Calculations on a sheet of MnBi2Se2Te2 (space group R-3m) (2 layers) with PBE+D3(BJ) yield a net magnetic moment μ of 0.71 μB/atom.
Calculations on CdCl2 (space group R-3m) with PBE+D3(BJ) yield a cell volume per atom of 24.9 Å³ per atom. Experiment gives CdCl2 (R-3m) a volume of 24.94 Å³/atom (diffraction).